DFT results

Ruddlesden-Popper Zn₂K₃F₇, +2.4% biaxial strain in the (100) plane by r2SCAN -> static permittivity 8.3
TaAgO₃ (C2/m), -0.8% biaxial strain in the (010) plane by PBEsol -> static permittivity 14.3 [experiment: unstrained TaAgO3 (R3c): static permittivity = 150 (powder, dielectric measurement at 1 MHz)]
BaSb2Al2O7 (R32), +1.2% uniaxial strain along [11-20] by r2SCAN -> static permittivity 8.3
LuLi₂O₆I (R3̄), at 8 GPa by r2SCAN -> static permittivity 12.2
KLiZnSe2 (I-4m2) by PBEsol -> static permittivity 11.3
Cs2K2SSe (R3m) by PBEsol -> static permittivity 7.2
BaSr₄S₅ (I4/mmm) by r2SCAN -> static permittivity 11.4
CaO, +1.6% biaxial strain in the (111) plane, other dimensions held by N12 -> static permittivity 18.4 [experiment: unstrained CaO (Fm-3m): static permittivity = 11.8 (ceramic, at 1 MHz)]
MgCaCs₂P₂ (P4̄m2) by PBEsol -> static permittivity 12.5
TaRbF₆ (Fm3̄m), +2% uniaxial strain along [111] by r2SCAN -> static permittivity 3.4
Y₂RbCsO₄ (P6̄m2) by PBEsol -> static permittivity 15.9
AlK₂H₅ (P4/mmm) by PBEsol -> static permittivity 6.8
Li₂SiSe₂S (Cc) by PBEsol -> static permittivity 7.5
RhNa₂O₂F (P3̄m1) by SOGGA11 -> static permittivity 9.0
OsSi4P4 (P1) by r2SCAN -> static permittivity 16.2
In₃ScO₆ (R3), on the lattice of YIn3O6 by PBEsol -> static permittivity 17.5
ScAgNa₂Cl₆ (R3̄) by r2SCAN -> static permittivity 8.1
YNaS₂ (R3̄m) by PBEsol -> static permittivity 13.2
Mg₃HgTeSe₃ (R3m) by PBEsol (remark: doubtful) -> static permittivity 10.5
SrCsCO₃F (P6̄m2) by PBEsol -> static permittivity 7.2
Cs2PtF4Cl2 (I4/mmm) by PBEsol -> static permittivity 7.1
NbLa₂AsO₈ (I4̄m2), +2% biaxial strain in the (100) plane, other dimensions held by PBEsol -> static permittivity 14.0
Ca₃SiO₅ (P4̄3m), on the lattice of Ca3GeO5 by PBEsol -> static permittivity 14.5
AlZnBO₄ (I4̄), at 4 GPa by r2SCAN -> static permittivity 6.6